Co₄FeDy [#187], +1% biaxial strain in the (0001) plane, other dimensions held | GGA-PBEsol | mean distance to the nearest neighbour 2.474 Å | shortest distance from Co to its first shell of neighbours 2.404 Å | longest distance from Co to its first shell of neighbours 2.452 Å
CaO$_6$SnSrTi [Pmmm] | GGA-PBEsol | lattice constant a 3.966 Å | lattice constant b 5.581 Å | lattice constant c 5.595 Å | density 5.233 g/cm³ | mean distance to the nearest neighbour 2.118 Å | shortest distance from Sr to its first shell of neighbours 2.791 Å
S$_5$Sc$_2$Sn$_2$, atomically thin sheet, cell parameters taken from Sc$_2$Ge$_2$S$_5$ | WC+SOC | calculated band gap 0.00 eV
ordered Hf$_{0.25}$Zr$_{0.75}$O$_2$ [Pmm2], +6.75% shear, axes [100] and [010] | SevenNet-0 (machine-learned potential) | energy relative to the unstrained cell 23.80 meV/atom | shear stress 9.725 GPa
Al$_6$Ni [I4/mmm] | GGA-PBEsol | volume 14.9 Å³/atom
As$_2$Ga$_3$Sb [I$\bar{4}$m2] | r²SCAN | volume 24.8 Å³/atom
pyrite-type CdS2 [Pa-3] | GGA-PBEsol | static dielectric constant 14.4
ordered In$_{0.5}$Al$_{0.5}$Sb [P3m1] | PET-MAD-S 1.6 (machine-learned potential) | volume 32.2 Å³/atom
SbSeI (antimony selenoiodide) [Pnma] | PET-OMAD-S+D3(BJ) (machine-learned potential) | volume 28.1 Å³/atom; vs measured: volume = 31.15 Å³/atom (diffraction)
ordered Ge$_{0.5}$Sn$_{2.5}$N$_4$ [Pm] | GGA-PBE (remark: without LO-TO splitting) | highest zone-center phonon frequency 779 cm-1
Al$_2$In$_3$P$_4$Sb [P1], cell parameters taken from In$_3$Al$_2$As$_4$Sb | r²SCAN (remark: without LO-TO splitting) | highest zone-center phonon frequency 383 cm-1
ordered Sn$_{0.5}$Si$_{0.5}$C [P$\bar{4}$m2], (001) plane strained biaxially by +1.6% | GGA-PBE (remark: without LO-TO splitting) | highest zone-center phonon frequency 667 cm-1
Cd2Bi [P6/mmm] | GGA-PBE | mean Fermi velocity 8.568 10⁵ m/s
F$_6$PdRb$_2$ [Fm$\bar{3}$m] | LDA (VWN) | mean electron effective mass 2.45 m_e
HfN$_3$TiZr [P3m1], (0001) plane strained biaxially by +1.5% | PW91 | density of states within about 0.2 eV of the Fermi level 0.363 states/eV per atom
K2NiF4-type K2CoF4 [I4/mmm] | GGA-PBEsol | net magnetic moment 0.00 μB/atom